Simulation summary

Ga3AsTeSe2 (Cm, monoclinic) by r2SCAN+rVV10 and r2SCAN -> polaronic hole mass 0.42 m_0
SrMgSi (Pnma, orthorhombic), interstitial Sr, at the defect's most favorable μ limit by r2SCAN with HSE06 band edges (remark: further charges may be stable) -> formation energy ΔEf with the Fermi level at the center of the bandgap 3.24 eV
RbFeF4 (P4/mmm, tetragonal) by r2SCAN+SOC -> magnetic anisotropy energy density 0.075 MJ/m³, E_MCA 0.045 meV per magnetic atom
Bi2Te3 on InSe by r2SCAN+rVV10 with HSE06 band edges -> barrier height for electrons going from the bottom layer to the top layer -1.073 eV
Cu2MgSiS4 (I-42m, tetragonal) by GW (G0W0 from r2SCAN) -> calculated minimum vertical gap between the valence and conduction bands 3.13 eV, calculated electronic band gap Eg with SOC included 3.11 eV, calculated smallest direct gap including spin–orbit coupling (SOC) 3.11 eV; vs experiment: Cu2MgSiS4 (orthorhombic, Pmn21): band gap 3.2 eV; Cu2MgSiS4 (Pmn21): optical gap 3.2 eV (at an unstated temperature, by diffuse reflectance)
Ni2RuPt (I-4m2, tetragonal) by r2SCAN+SOC -> orbital moment of Ru for c-axis magnetisation 0.029 Bohr magnetons, orbital moment of Pt for c-axis magnetisation 0.012 Bohr magnetons, ruthenium orbital moment m_orb for S ∥ a 0.047 Bohr magnetons, platinum orbital moment m_orb for S ∥ a -0.014 Bohr magnetons
Ba2Cu2Al (R-3m) by r2SCAN+rVV10 -> EFG Vzz (Ba) -4.71 ×10²¹ V/m², EFG asymmetry parameter η at the Ba site 0.00, Ba NQCC (absolute value) 26.9 MHz, highest nuclear quadrupole resonance frequency of barium 13.4 MHz, EFG Vzz (Cu) 6.70 ×10²¹ V/m², EFG asymmetry parameter η at the Cu site 0.00
Mg4In5Sn2 (P2/m, monoclinic) by r2SCAN -> energy above hull (E_hull) 64 meV per atom
tetragonal PdSe(001)/tetragonal Cu2ZnGeSe4(001) stack by r2SCAN+rVV10 with HSE06 band edges (remark: this method missed its lab check) -> barrier height for holes going from the film to the substrate -0.19 eV, barrier height for electrons going from the substrate to the film -0.07 eV
Zr3Co2In2 (Cmmm, orthorhombic) by r2SCAN+SOC -> magnetic anisotropy energy density 0.30 MJ/m³, E_MCA 0.12 meV per magnetic atom
CsCuBr2Cl (I4/mmm, tetragonal) by r2SCAN+rVV10 shifted to the HSE06 gap -> α_dir(589 nm) 25 per μm
Cu2AuGe4 (C2/m, monoclinic), 197Au Mössbauer spectrum by r2SCAN -> QS(Au) -1.46 mm/s, EFG Vzz (Au) -13.7 ×10²¹ V/m², EFG asymmetry parameter η at the Au site 0.06
Y3Ir2In (P4/mmm, tetragonal), 193Ir Mössbauer spectrum by r2SCAN -> QS(Ir) 0.92 mm/s, EFG Vzz (Ir) 5.97 ×10²¹ V/m², EFG asymmetry parameter η at the Ir site 0.00
MgHf2CoIr2Al2 (P-4m2, tetragonal) by r2SCAN -> EFG asymmetry parameter η at the Al site 0.11
TiGeO4 (Cmmm, orthorhombic), Cl-for-O substitution, lattice site 4h, frac. coords 0.2 0 0.5, in the growth limit where the defect forms most readily by r2SCAN with HSE06 band edges (remark: further charges may be stable) -> E_form at the VBM (q = +1) 0.22 eV
Na3RhCl6 (P-31c, trigonal), electron transport by r2SCAN+SOC (remark: The electrons are so heavy that they may hop rather than move in bands, which the calculation assumes) -> Seebeck coefficient at room temperature and a carrier concentration of 1e+21 cm⁻³ -131 uV/K